Simulation summary

We ran r2SCAN on intermetallic CaAu5 (space group F-43m, No. 216) and found that its average volume per atom is 20 A^3/atom.
When Rb3GeF7 (space group P4/mbm) is calculated with r2SCAN, the average volume per atom is 17 A^3/atom.
When mercury(II) thiocyanate (Hg(SCN)2) (space group C2/m, No. 12) is calculated with r2SCAN+rVV10, the magnetic moment per atom is 0.0 Bohr magnetons per atom.
When LiSr2CuH6 (lithium strontium copper hydride) (space group Fm-3m, No. 225) is calculated with r2SCAN+rVV10, the average volume per atom is 11 A^3/atom.
We ran r2SCAN on PdGa2Al3 (space group I4cm) and found that its average volume per atom is 17 A^3/atom.
We ran r2SCAN+rVV10 on barium titanium sulfide (BaTiS3) (space group Cmc2_1, No. 36) and found that its average volume per atom is 23 A^3/atom. When BaTiS3 (P63/mmc) is measured, the volume is 22.92 Å³/atom (diffraction).
We ran r2SCAN on sodium antimonite (NaSbO2) (space group Cc, No. 9) and found that its E_form is -1.5 eV per atom.
When LiAl2 (space group I4/mmm) is calculated with PBE, the density is 2.02 g cm⁻³, the decomposition energy (negative if stable) is 32 meV/atom, the cohesive energy is 2.92 eV per atom and the total DOS at the Fermi energy is 0.33 per eV per atom.
We ran Boltzmann equation in PET-OMAD, on a structure that the potential relaxed and DFT didn't on Cs3InSb2 (space group Ibam) (temperature: 300) and found that its average phonon thermal conductivity at 300 K from Boltzmann transport with an ML potential is 0.34 W/(m K), its largest principal value of the lattice thermal conductivity tensor at 300 K (machine learning interatomic potential, phonon BTE) is 0.42 W/(m K), its smallest principal value of the MLIP-based BTE lattice thermal conductivity tensor at 300 K is 0.23 W/(m K), its highest-to-lowest directional ratio of lattice thermal conductivity κ_l at 300 K obtained by solving the BTE with a machine learning potential (MLP) is 1.80, its average isotopically pure lattice thermal conductivity at 300 K (BTE, machine-learning potential) is 0.34 W/(m K) and its MLIP-predicted mean relative line width of the phonon modes at 300 K from the Peierls-Boltzmann equation is 4.8 %.
When indium fluoride (InF3) (space group R-3c, No. 167) is calculated with HSE06, the high-frequency relative permittivity is 2.03, the frequency of the lowest Γ-point optical mode is 76 1/cm and the maximum zone-center phonon frequency with LO-TO splitting is 618 1/cm.
When Sr2PtGa (space group R3m) is calculated with r2SCAN, the theoretical band gap is 0.0 eV.
We ran r2SCAN on rubidium molybdenyl iodate (RbMoO3(IO3)) (space group Pna2_1, No. 33) and found that its density is 4.56 g cm⁻³, its decomposition energy (negative if stable) is -10 meV/atom and its cohesive energy is 4.24 eV per atom.
We ran HSE06 on Ba2ZrSeS3 (space group Immm, No. 71) and found that its theoretical band gap is 1.2 eV.
We ran r2SCAN+rVV10, averaged at 300 K on rubidium dichloroiodide (RbICl2) (space group Pnma, No. 62) and found that its direction-averaged hole mass is 3.82 m₀.
When HfSb2SeS4 (space group C2/m, No. 12) (non-spin-polarized) is calculated with r2SCAN+rVV10, the E_form is -0.8 eV per atom.
When Pd2TiTe2 (space group I-42d) is calculated with PBEsol, the average volume per atom is 23 A^3/atom.
When intermetallic LaHgBi2 (space group P4/nmm, No. 129) is calculated with r2SCAN, the E_form is -0.6 eV per atom.
We ran r2SCAN+rVV10 on Li3TaSe4 (lithium tantalum selenide) (space group P-43m, No. 215) and found that its E_form is -1.1 eV per atom.
When Li3Be2I7 (lithium beryllium iodide) (space group C2/m, No. 12) is calculated with HSE06, the theoretical min. direct gap is 4.55 eV and the theoretical band-gap energy (incl. SOC) is 4.24 eV.
We ran PBEsol on LaRu2GaGe (lanthanum ruthenium gallium germanide) (space group I4mm, No. 107) and found that its intrinsic (phonon-limited) resistivity along the easy transport direction at 300 K is 52.12 μΩ cm, its electrical resistivity anisotropy ratio (max/min) is 1.03, its phonon-limited electrical resistivity at 77 K from the Ziman formula is 10.01 μΩ cm, its temperature coefficient of resistivity (TCR) due to electron-phonon scattering at 300 K is 0.352 % per K, its electron momentum relaxation time at 300 K (Drude model) is 13.8 fs and its unscreened plasma energy ħω_p calculated with the PBEsol functional is 2.60 eV.
We ran r2SCAN on GdCo4B4 (gadolinium cobalt boride) (space group P4_2/n, No. 86) and found that its magnetic moment per atom is 0.0 Bohr magnetons per atom.
We ran r2SCAN, of the electrons alone, at long wavelengths on LiAlSiSe4 (space group I222, No. 23) and found that its optical anisotropy Δn is 0.266 and its refraction index is 2.157.
When K2Li3AlSe4 (space group C222) is calculated with r2SCAN, the theoretical band gap is 3.2 eV.
We ran r2SCAN on delafossite CuRhO2 (space group R-3m, No. 166) and found that its E_form is -0.8 eV per atom.